| crystal | symmetry | system | functional | remark | result | experiment |
|---|---|---|---|---|---|---|
| Na$_{2}$S(001) surface | Pnma | 4.2 Å film | HSE06@PBE | - | calculated E$_{g}$^dir 2.482 eV | - |
| PtNi$_{3}$ | Cmmm | - | DFT (PBEsol) | - | density of states within about 0.4 eV of the Fermi energy 1.489 states/eV per atom; spin polarization ratio near the Fermi energy -54.70 %; largest on-site spin moment 0.789 μ_B | - |
| CrB-type CaSi | Cmcm | - | DFT (PBEsol) | - | density of states within about 0.4 eV of the Fermi energy 0.426 states/eV per atom | - |
| HgZnSSe | P3m1 | - | HSE03 | - | calculated width of the largest electronic gap close to E$_{F}$ 1.089 eV; calculated occupied-unoccupied gap 1.089 eV | - |
| ScInSb2Te6 | - | sheet | DFT (PBE) | doubtful | E$_{vac}$ − E$_{CBM}$ 4.7 eV | - |
| Ga$_{2}$O$_{3}$ | - | (100) surface slab, about 12 Å thick, with Al for the outermost Ga | RPBE | - | E$_{vac}$ − E$_{CBM}$ 4.1 eV | - |
| Ta | Im-3m | - | DFT (PBE) | - | atomic volume 18 A^3/atom | volume 18.01 Å³/atom (diffraction) |
| 3R-WS$_{2}$ | - | arsenic at the sulfur position ($\mathrm{As_{S}}$) (site 1 of 2), 1 in 24 | PET-OMAD-S+D3(BJ) (machine-learned potential) | - | substitution energy 1.7 eV | - |